DFT results

At the r²SCAN level, Nb2SC (space group Imm2) shows a calculated energy gap of 0.00 eV. Experimentally, Nb2SC (P63/mmc) has a band gap of 0 eV (a metal, no gap).
At the DFT-LDA level, the molybdenum nitride Mo2N (space group P-31m) shows a calculated energy gap of 0.00 eV. Measurements on Mo2N (phase not stated) find a band gap of 0 eV (a metal, no gap).
At the r2SCAN+D3(BJ)-ATM level, VNCl (space group Cmmm) (at 2 GPa) shows a calculated energy gap of 0.00 eV.
At the GW (G0W0@PBE) level, InBr (space group Cmcm) shows a calculated energy gap of 1.88 eV. Measurements on it find a band gap of 2.13 eV (an indirect exciton gap, at 2 K, by wavelength-modulated absorption, on a single crystal).
According to WC, alpha-ZrSi (space group Pnma) (on the lattice of ZrGe) has a calculated energy gap of 0.00 eV. Experimentally, unstrained ZrSi (B27, Pnma) has a band gap of 0 eV (metallic, no gap).
At the SCAN level, CsLiClI (space group R3m) shows a calculated energy gap of 4.14 eV.
At the GGA-PBE level, the nickel bismuth bromide Ni2BiBr (space group P-4m2) shows a calculated energy gap of 0.00 eV.
At the AM05 level, RbO4I (space group F-43m) (at 3 GPa) shows a calculated energy gap of 1.59 eV.
According to HSE, the calcium tin chloride CaSnCl4 (space group P4/nmm) has a calculated energy gap of 3.78 eV.
At the SCAN level, intermetallic Mg7Ti (space group P-6m2) (+1.5% biaxial strain in the (0001) plane) shows a calculated energy gap of 0.00 eV.
At the GGA-PBE level, LuFe6Ge3Si3 (space group P-6m2) (+2.4% uniaxial strain along [0001], other dimensions held) shows a calculated energy gap of 0.00 eV.
According to HSE03, ordered AlAs0.5Sb0.5 (space group R3m) has a calculated energy gap of 0.91 eV.
At the PW91 level, the tungsten chromium boride WCrB8 (space group C2/m) shows a calculated energy gap of 0.00 eV.
At the DFT-LDA level, YAuOSe (space group R3m) shows a calculated energy gap of 0.00 eV.
At the HSE06@PBE level, PbZnSSe (space group P3m1) (+1.5% uniaxial strain along [0001]) shows a calculated energy gap of 0.93 eV.
According to HSE06@PBE, RbO3Br (space group R3m) has a calculated energy gap of 5.67 eV.
According to PBE0@PBE, GeF2 (space group Pnma) (+3% biaxial strain in the (010) plane) has a calculated energy gap of 5.94 eV.
At the GGA-PBEsol level, a two-dimensional crystal of ScBCO (on the lattice of InBCO) shows a calculated energy gap of 0.39 eV.
At the DFT-LDA level, rhombohedral LaFeO3 (space group R-3c) (spins ferromagnetic) shows a calculated energy gap of 0.00 eV.
At the vdW-DF-C09 level, the hafnium zirconium sulfide HfZr2S6 (space group P-3m1) shows a calculated energy gap of 0.00 eV.
At the r²SCAN level, the lutetium tantalum oxide LuTaO4 (space group P-4m2) (remark: doubtful) shows a calculated energy gap of 2.54 eV.
According to r²SCAN, Sr2ZrRuO6 (space group I4/m) (-4.5% biaxial strain in the (001) plane, other dimensions held) has a calculated energy gap of 0.00 eV.
At the B3LYP level, Al7P3As2Sb2 (space group R3m) shows a calculated energy gap of 1.63 eV.
At the GGA-PBEsol level, the mercury tungsten oxide Hg2WO4 (space group C2/c) shows a calculated energy gap of 1.57 eV.
According to HSE06@PBE, the zinc tin oxide ZnSnO3 (space group R3c) (+2% biaxial strain in the (0001) plane) has a calculated energy gap of 2.51 eV. As measured, unstrained ZnSnO3 (R3c) has a band gap of 3.4 eV.
According to RPBE, Ga3P2Sb (space group I-4m2) has a calculated energy gap of 0.29 eV. In experiments on Ga3P2Sb (alloy, F-43m), the band gap is 1.65 eV (film).
According to PW91, the strontium hafnium copper antimonide SrHfCu2Sb4 (space group P4mm) (at 4 GPa) has a calculated energy gap of 0.00 eV.
At the PBE0@PBE level, ordered Mg0.25Zn0.75O (space group I-42m) (+2.4% biaxial strain in the (001) plane) shows a calculated energy gap of 3.72 eV. When Mg0.25Zn0.75O (alloy, P63mc) is measured, the band gap is 3.83 eV (film, optical absorption).
According to r2SCAN+rVV10, the barium zirconium hafnium oxide Ba2ZrHfO6 (space group P4/mmm) has a calculated energy gap of 3.82 eV.
At the HSE06@PBE level, AlTaO4 (space group Cmmm) shows a calculated energy gap of 3.78 eV.
According to GGA-PBEsol, intermetallic BaHg (space group Pm-3m) has a calculated energy gap of 0.00 eV. As measured, it has a band gap of 0 eV (CsCl type, a metal, no gap).
At the GGA-PBEsol level, BaSrTiZrO6 (space group F-43m) (-2.4% biaxial strain in the (001) plane, other dimensions held) shows a calculated energy gap of 2.45 eV.